Calculations on Pd₂CaBaSi₂ [P4mm] with LDA yield a DOS within ~0.2 eV of EF of 0.696 states/eV per atom.
With revTPSS, we obtain for MgSc3O [Pm-3m] a theoretical energy band gap of 0.00 eV.
With r²SCAN, we obtain for anti-Ruddlesden–Popper Ca₄As₂O (-0.75% biaxial strain in the (100) plane) an atomic volume of 22.5 Å³/atom.
In the lab, unstrained CoGa (Pm-3m) shows a volume of 11.98 Å³/atom (diffraction). With OFR2, we obtain for B2 CoGa [Pm-3m] (-1.5% biaxial strain in the (111) plane) an atomic volume of 11.1 Å³/atom.